First-principles data

* Ag1 La1 Se3 Sn1 in P3m1, no. 156: hybrid DFT (HSE06) calculated band gap Eg 1.8 eV
* Rb2K2BeP2 in R-3m: HSEsol calculated band gap Eg 1.6 eV
* Ba2 Bi1 I1 O3 in P3m1, no. 156: r2SCANh calculated band gap Eg 4.3 eV
* MnFeCrTcO6 in R3: r2SCAN+U calculated band gap Eg 1.3 eV
* Cs1 Li1 Na4 in I4/mcm, no. 140: DFT (r2SCAN) calculated band gap Eg 0.0 eV
* Li2 P1 S3 in P3̄1m, no. 162: hybrid DFT (HSE06) calculated band gap Eg 3.6 eV; vs experiment: Li2 P1 S3 (trigonal P321): band gap = 3.74 eV (powder, diffuse reflectance spectroscopy)
* NiRuTaTe2 in P21: r2SCAN+rVV10 calculated band gap Eg 0.0 eV
* K1 Sb1 Sr1 in P4/nmm, no. 129: hybrid DFT (HSE06) calculated band gap Eg 1.8 eV
* Cr3 Mn1 Na3 O8 in R3̄m, no. 166: r2SCAN+U calculated band gap Eg 1.8 eV
* NaLiP2O6 in C222: hybrid DFT (HSE06) calculated band gap Eg 7.0 eV
* ellisite (Tl3AsS3) in R3m: r2SCANh calculated band gap Eg 1.8 eV
* orthorhombic Ca2Si in Pnma, no spin: r2SCAN+rVV10 calculated band gap Eg 0.5 eV; vs experiment: Ca2Si (Pnma): band gap = 0.9 eV (298 K)